DFT results

crystal & space group & case & theory & remark & result & expt. \\
\hline
In4GaPAs4 (100) & #119 & 8.4 Å thin film & PBEsol & - & average distance from each atom to its closest neighbor 2.544 Å; z_max − z_min of the slab's atomic positions 6.947 Å; shortest interatomic distance d_min 2.436 Å & - \\
CuAl3 & #123 & In substitutional on Al (In_{Al}) (next to 12 Al), 1-in-24 replacement & LDA & - & electronic DOS in a window of about ±0.4 eV centered on the Fermi energy 0.339 states/eV per atom & - \\
rock-salt NbC (001) & - & 6.7 Å thin film & PET-OMAD-S (machine-learned potential) & - & surface energy γ 1.50 J m-2 & NbC (Fm-3m): mean surface energy = 2.35 J/m² \\
hcp Au & P63/mmc & (0001) surface, 7.3 Å film & r2SCAN & - & theoretical E_gap 0.00 eV & bulk Au (Fm-3m): band gap = 0 eV (a metal, no gap) \\
Ga2AlAs3 (11-20) & #156 & 10.1 Å thin film & PBEsol & - & theoretical E_gap 0.68 eV & - \\
Ta2WSi6 & - & (001)-cut slab, ~13 Å slab cut parallel to {0001} of the hexagonal parent structure, with V occupying the outermost Ta sites & RPBE & - & work function 4.19 eV & - \\
SnPbGe2Se4 & #6 & - & optB88-vdW & doubtful: it includes the strain energy of another functional's geometry & ΔHf -0.37 eV/atom & - \\
ordered In0.8Ga0.2Sb (100) & #44 & 4.6 Å thin film & r2SCAN & doubtful: it includes the strain energy of another functional's geometry & surface energy γ 0.38 J m-2 & - \\
orthorhombic Cu2GeSe3 (100) & - & 10.1 Å thin film & PET-OMat-S (machine-learned potential) & - & surface energy γ 0.28 J m-2 & - \\
MoReS3Se & #6 & freestanding sheet, number of layers: 3 & r²SCAN+D3(BJ) & doubtful & work function 4.28 eV & - \\
Y2GeI2 & #166 & freestanding sheet, number of layers: 3 & PBE+D3(BJ) & - & ionization energy 4.48 eV & - \\
CoPt2NiSi4 & #6 & neutral missing Si atom (V_{Si}) (site 2 of 4), cell size N_atoms = 32 & LDA & - & electronic DOS in a window of about ±0.4 eV centered on the Fermi energy 0.348 states/eV per atom & - \\